First-principles data

1. N3 Nb2 Ti1 [No. 186]: HSE06 hybrid DFT theoretical bandgap 0.00 eV
2. MoIr [Cmmm]: WC theoretical bandgap 0.00 eV; vs experiment: MoIr (Pmma): band gap = 0 eV (a metal, no gap)
3. Mo1 Te6 V2 [No. 12], -0.75% uniaxial deformation along [010]: HISS theoretical bandgap 0.00 eV
4. Sc1 Sn1 [No. 63]: HSE06 hybrid DFT theoretical bandgap 0.00 eV
5. ordered Ag₂AuTa₀.₅Nb₀.₅S₄ [No. 115], under biaxial strain of -3% in the (001) plane, other dimensions fixed: HSE06 hybrid DFT theoretical bandgap 2.22 eV
6. GdGaAl3 [I4mm]: GGA-PBEsol theoretical bandgap 0.00 eV
7. ordered Ga₀.₈Al₀.₂As₀.₆Sb₀.₄ [No. 160], +2.4% (10-10) biaxial strain: DFT-LDA theoretical bandgap 0.00 eV
8. TiGeO4 [Cmmm], at 5 GPa: TPSSh theoretical bandgap 2.32 eV
9. As1 Cd1 Ga1 Te1 [No. 160]: DFT-LDA theoretical bandgap 0.00 eV
10. O6 Pb1 Ru1 Te1 [No. 149]: HSE06 hybrid DFT theoretical bandgap 1.75 eV
11. tetragonal PtS: r²SCAN+rVV10 theoretical bandgap 0.69 eV; vs experiment: band gap = 0.64 eV (thermal gap)
12. Ag1 Al1 S2 [No. 5]: HSE06 hybrid DFT theoretical bandgap 2.62 eV; vs experiment: Ag1 Al1 S2 (I-42d): band gap = 3.19 eV (single crystal, 300 K, thermoreflectance)
13. AlB2-type NbB₂, +1.6% (10-10) biaxial strain: HSE06 hybrid DFT theoretical bandgap 0.00 eV; vs experiment: unstrained NbB2 (P6/mmm): band gap = 0 eV (a metal, no gap)
14. cubic CaZrO3 [Pm-3m]: r2SCAN meta-GGA theoretical bandgap 3.90 eV
15. H6 Na1 Ru1 Y1 [No. 216], -0.8% (111) biaxial strain: B3LYP theoretical bandgap 4.37 eV
16. Co1 Mn8 [No. 139]: GGA-PBEsol (remark: not the ground state; doubtful) theoretical bandgap 0.00 eV